DFT results

Task: estimate the r²SCAN result for ordered TiPtNiIn$_{0.5}$Al$_{0.5}$ [P$\bar{4}$m2] (remark: without LO-TO splitting).
Answer: highest phonon wavenumber at q = 0 (without LO–TO splitting) 327 1/cm

Task: estimate the PBEsol result for ZrGeO4 [Cmmm] (+1.5% biaxial strain in the (001) plane) (remark: without LO-TO splitting).
Answer: highest phonon wavenumber at q = 0 (without LO–TO splitting) 754 1/cm
Experimentally, unstrained ZrGeO4 (I41/a) has a highest zone-centre phonon of 802 cm⁻¹ (powder, Raman spectroscopy).

Q: What does Stillinger-Weber (force field) give for Hg$_7$Se$_6$Te [R3m] (remark: without LO-TO splitting)?
A: The highest phonon wavenumber at q = 0 (without LO–TO splitting) is 214 1/cm.

Q: What does PBEsol give for RuPt [Pm-3m] (remark: without LO-TO splitting)?
A: The highest phonon wavenumber at q = 0 (without LO–TO splitting) is 172 1/cm.

Task: estimate the r²SCAN result for MnFeB$_2$ [Imm2] (remark: without LO-TO splitting).
Answer: highest phonon wavenumber at q = 0 (without LO–TO splitting) 894 1/cm

Task: estimate the PBEsol result for Sr$_3$Zn$_3$BiAs$_2$H$_3$ [R3] (P = 5 GPa) (remark: without LO-TO splitting).
Answer: highest phonon wavenumber at q = 0 (without LO–TO splitting) 1274 1/cm

Q: What does r2SCAN+D3(BJ) give for ordered TlOCl$_{0.5}$I$_{0.5}$ [Pmm2] (biaxial ε$_∥$ = +3.6%, (001) plane) (remark: without LO-TO splitting)?
A: The highest phonon wavenumber at q = 0 (without LO–TO splitting) is 483 1/cm.

Task: estimate the PBEsol result for AuCuGa2O4 [P-6m2] (at 16 GPa) (remark: without LO-TO splitting).
Answer: highest phonon wavenumber at q = 0 (without LO–TO splitting) 803 1/cm

Q: What does PBEsol give for AgCNS [C2/c] (P = 16 GPa) (remark: without LO-TO splitting)?
A: The highest phonon wavenumber at q = 0 (without LO–TO splitting) is 2178 1/cm.
When AgCNS (C2/c) at ambient pressure is measured, the highest zone-centre phonon is 2150 cm⁻¹ (powder, Raman).

Task: estimate the MACE-MPA-0 (machine-learned potential) result for Sc3Pd2Au [P4/mmm] (remark: without LO-TO splitting).
Answer: highest phonon wavenumber at q = 0 (without LO–TO splitting) 187 1/cm

Task: estimate the PBEsol result for SnSi5 [P2/m] (remark: without LO-TO splitting).
Answer: highest phonon wavenumber at q = 0 (without LO–TO splitting) 489 1/cm

Q: What does MACE-MPA-0 (machine-learned potential) give for LiInO2 [I-42d] (remark: without LO-TO splitting)?
A: The highest phonon wavenumber at q = 0 (without LO–TO splitting) is 565 1/cm.

Q: What does PBEsol+D4+SOC give for rhombohedral rubidium potassium copper antimonide (RbK4CuSb2) [#166] (remark: without LO-TO splitting)?
A: The highest phonon wavenumber at q = 0 (without LO–TO splitting) is 249 1/cm.

Q: What does r²SCAN give for Hg2Ag3 [C2/m] (on the lattice of Au2Ag3) (remark: without LO-TO splitting)?
A: The highest phonon wavenumber at q = 0 (without LO–TO splitting) is 154 1/cm.

Task: estimate the r2SCAN+D3(BJ) result for ScZnRhO$_4$ [Imma] (remark: without LO-TO splitting).
Answer: highest phonon wavenumber at q = 0 (without LO–TO splitting) 657 1/cm

Task: estimate the r²SCAN result for Ta$_2$CoAl$_3$ [R$\bar{3}$m] ([11$\bar{2}$0] axis strained by +1%, remaining dimensions unchanged) (remark: without LO-TO splitting).
Answer: highest phonon wavenumber at q = 0 (without LO–TO splitting) 547 1/cm

Q: What does PBEsol give for IrPd [P$\bar{6}$m2] (remark: without LO-TO splitting)?
A: The highest phonon wavenumber at q = 0 (without LO–TO splitting) is 217 1/cm.

Task: estimate the PBEsol result for NbMnRuIr [F$\bar{4}$3m] (biaxial ε$_∥$ = +0.5%, (111) plane) (remark: without LO-TO splitting).
Answer: highest phonon wavenumber at q = 0 (without LO–TO splitting) 231 1/cm

Q: What does PBEsol give for Ga$_5$N$_4$Sb [Cm] (remark: without LO-TO splitting)?
A: The highest phonon wavenumber at q = 0 (without LO–TO splitting) is 593 1/cm.

Task: estimate the HSE06 result for NbCo$_2$Cu [Fm$\bar{3}$m] (biaxial ε$_∥$ = +0.75%, (001) plane) (remark: without LO-TO splitting).
Answer: highest phonon wavenumber at q = 0 (without LO–TO splitting) 253 1/cm

Task: estimate the HSE06 result for PdNiO$_2$ [R$\bar{3}$m] (biaxial ε$_∥$ = +1%, (0001) plane) (remark: without LO-TO splitting).
Answer: highest phonon wavenumber at q = 0 (without LO–TO splitting) 643 1/cm

Q: What does PET-OMat-S+D3(BJ) (machine-learned potential) give for AuAlS$_2$ [P2/c] ([001] axis strained by +2.25%, remaining dimensions unchanged) (remark: without LO-TO splitting)?
A: The highest phonon wavenumber at q = 0 (without LO–TO splitting) is 431 1/cm.

Task: estimate the MACE-MPA-0+D3(BJ) (machine-learned potential) result for CdPSe$_3$ [R$\bar{3}$] (remark: without LO-TO splitting).
Answer: highest phonon wavenumber at q = 0 (without LO–TO splitting) 458 1/cm

Q: What does r²SCAN give for K2SrTa2O7 [I4/mmm] (at 6 GPa) (remark: without LO-TO splitting)?
A: The highest phonon wavenumber at q = 0 (without LO–TO splitting) is 838 1/cm.